Simulation summary

Ag<sub>2</sub>Au<sub>7</sub>Sn<sub>3</sub> (space group P3m1); PBEsol; mean atomic volume: 18.6 Å3/atom
LiPd (space group P-6m2), +1.5% biaxial strain in the (10-10) plane; PBEsol; mean atomic volume: 13.8 Å3/atom [measured: unstrained LiPd (P-6m2): volume = 13.85 Å³/atom (diffraction)]
AgAu<sub>2</sub> (space group Immm), -3% biaxial strain in the (001) plane; LDA; mean atomic volume: 16.3 Å3/atom
LiAg3Rh2O6 (space group C2/m), +4.5% uniaxial strain along [001]; MACE-MPA-0 (machine-learned potential); mean atomic volume: 13.0 Å3/atom
K<sub>2</sub>La<sub>2</sub>Si<sub>3</sub>O<sub>10</sub> (space group I4/mmm); r2SCAN; mean atomic volume: 11.5 Å3/atom
ScInN2 (space group C2/m), -1% biaxial strain in the (001) plane; PBEsol; mean atomic volume: 11.8 Å3/atom
Zr<sub>3</sub>Al<sub>3</sub>C<sub>5</sub> (space group P6<sub>3</sub>/mmc); SevenNet-0 (machine-learned potential); mean atomic volume: 12.4 Å3/atom
SnGeTe2 (space group R-3m); PET-OMAD-S (machine-learned potential); mean atomic volume: 28.2 Å3/atom
polar orthorhombic HfO<sub>2</sub> (space group Pca2<sub>1</sub>), at 8 GPa; MACE-MPA-0 (machine-learned potential); mean atomic volume: 10.9 Å3/atom [measured: HfO2 (P21/c) at ambient pressure: volume = 11.53 Å³/atom (diffraction)]
SnPtS<sub>4</sub> (space group P2/m); PBE+D3(BJ); mean atomic volume: 20.0 Å3/atom
YAl<sub>3</sub>N<sub>4</sub> (space group Pm-3m); r2SCAN; mean atomic volume: 10.4 Å3/atom
K<sub>2</sub>O<sub>6</sub>BrCl (space group Cm); PBE; mean atomic volume: 17.3 Å3/atom